First-principles data

| Formula | Symmetry | System | Functional | Remark | Result | experiment |
|---|---|---|---|---|---|---|
| ScNbN2O | Cmmm | +2% uniaxial strain along [010] | PET-OMAD-S (machine-learned potential) | - | V/N 16.1 Å^3/atom | - |
| MnPTe3 | C2/m | -3% isotropic strain within the (001) plane | rev-vdW-DF2 | - | electronic DOS in a window of about ±0.2 eV centered on the Fermi energy 0.469 states/eV per atom; largest atomic spin magnetic moment 2.285 μB; ΔE vs. the undeformed cell 11.39 meV/atom; half-trace of the in-plane stress tensor (compression negative) -2.393 GPa | - |
| cubic BiRb3 | Fm-3m | - | DFT (r2SCAN) | - | V/N 45.6 Å^3/atom | - |
| CaTi2SnO6 | Fm-3m | - | DFT (PBEsol) | - | D_calc 5.022 g/cm^3; average nearest-neighbor distance ⟨d_NN⟩ 2.095 Å; a-axis lattice constant 7.740 Å; average Ca-site bond length (12 nearest neighbors) 2.736 Å | - |
| Cl8InTa | P2 | - | PBE+D3(BJ) | doubtful | conduction-band effective mass 2.20 m₀ | - |
| CuO2Sn | - | atomically thin sheet, biaxial strain ε_∥ = +1.5% | PET-MAD-S 1.6 (machine-learned potential) | - | ΔE vs. the undeformed cell 5.723 meV/atom; mean in-plane stress (σ_xx + σ_yy)/2 (negative in compression) 1.652 N/m | - |
| vacancy-ordered double perovskite rubidium hexachlorostannate | - | uniaxially strained by +1.5% along [110] | DFT (PBEsol) | - | V/N 28.9 Å^3/atom | unstrained Rb2SnCl6 (Fm-3m): volume = 28.94 Å³/atom (diffraction) |
| Hg2Se3Te3Zn4 | P3m1 | - | Stillinger-Weber (force field) | - | V/N 27.0 Å^3/atom | - |
| LuMg | Pm-3m | constrained to the MgY lattice | DFT (PBE) | - | electronic DOS in a window of about ±0.2 eV centered on the Fermi energy 1.107 states/eV per atom; average Fermi velocity 3.935 10⁵ m/s; unscreened plasma energy averaged over polarisation directions 4.684 eV; directionally averaged resistivity–mean free path product 10.67 10⁻¹⁶ Ω m² | - |
| vacancy-ordered double perovskite Rb2SnBr6 | Fm-3m | -0.75% biaxial strain in the (001) plane | DFT (r2SCAN) | - | V/N 34.3 Å^3/atom | - |
| CuGaSi | F-43m | - | PET-OMat-S (machine-learned potential) | - | compression modulus 84 GPa | - |
| MgZnSe2 | Cm | +1.2% uniaxial strain along [001] | HSE06@PBE | - | calculated E_g (direct) 2.796 eV | - |